Q: What does WC give for AuAg2Zn (I-4m2) (on the lattice of AuCu2Zn)?
A: The density of states within about 0.2 eV of the Fermi level is 0.246 states/eV per atom and the mean Fermi velocity is 13.12 10⁵ m/s.

Q: What does MACE-MPA-0 (machine-learned potential) give for Pd₆Ge₂Si (P6̄2m)?
A: The elastic constant C44 is 73.78 GPa, the Poisson's ratio (Hill average) is 0.357, the longitudinal speed of sound in a polycrystal is 4.784 km/s, the transverse speed of sound in a polycrystal is 2.253 km/s and the elastic Debye temperature is 305.6 K.

Task: estimate the SOGGA11 result for NbAs (I41md) (+1.2% biaxial strain in the (100) plane).
Answer: volume 18 Å³/atom
In the lab, unstrained NbAs (I41md) shows a volume of 17.39 Å³/atom (diffraction).

Q: What does DFT (r2SCAN) give for WAlO₄ (Cmmm) (biaxially strained by +3.6% in the (010) plane, cell otherwise fixed) (remark: doubtful)?
A: The lowest optical phonon at the zone centre (negative if imaginary) is 43.89 cm⁻¹.

Task: estimate the AM05 result for TaVNbRu (Imma) (remark: doubtful: it includes the strain energy of another functional's geometry).
Answer: formation energy -0.2 eV/atom

Task: estimate the DFT-PBEsol result for ErAuCu₄ (F4̄3m) (+1.2% biaxial strain parallel to (001)).
Answer: density 11.82 g/cm³, mean distance to the nearest neighbour 2.598 Å, shortest distance from Cu to its first shell of neighbours 2.457 Å, longest distance from Cu to its first shell of neighbours 2.510 Å and strain normal to the (001) plane -1.245 %

Q: What does DFT (r2SCAN) give for La₃RuZn₂ (P4/mmm) (-2.4% biaxial strain parallel to (001)) (remark: without LO-TO splitting)?
A: The highest zone-center phonon is 130 cm-1.

Task: estimate the vdW-DF2 result for Sc₃Zn₂Sn (P4/mmm).
Answer: density of states within about 0.2 eV of the Fermi level 0.708 states/eV per atom